First-principles data

Heusler Cu$_{2}$NiSn by vdW-DF3-opt2 => lattice parameter a 6.031 Å; vs experiment: a = 5.92 Å (Cu2AlMn type (L21))
Tl$_{4}$PbTe$_{3}$ (space group I4/mcm) by SCAN => volume per atom 32.8 Å³ per atom; vs experiment: volume 31.96 Å³/atom (diffraction)
La2ZrS5 (space group Pnma) by MS2 => ΔH$_{f}$ -2.17 eV/atom
U3Si (space group I4/mcm) by r2SCAN+D4 => volume per atom 18.9 Å³ per atom; vs experiment: volume 19.77 Å³/atom (diffraction)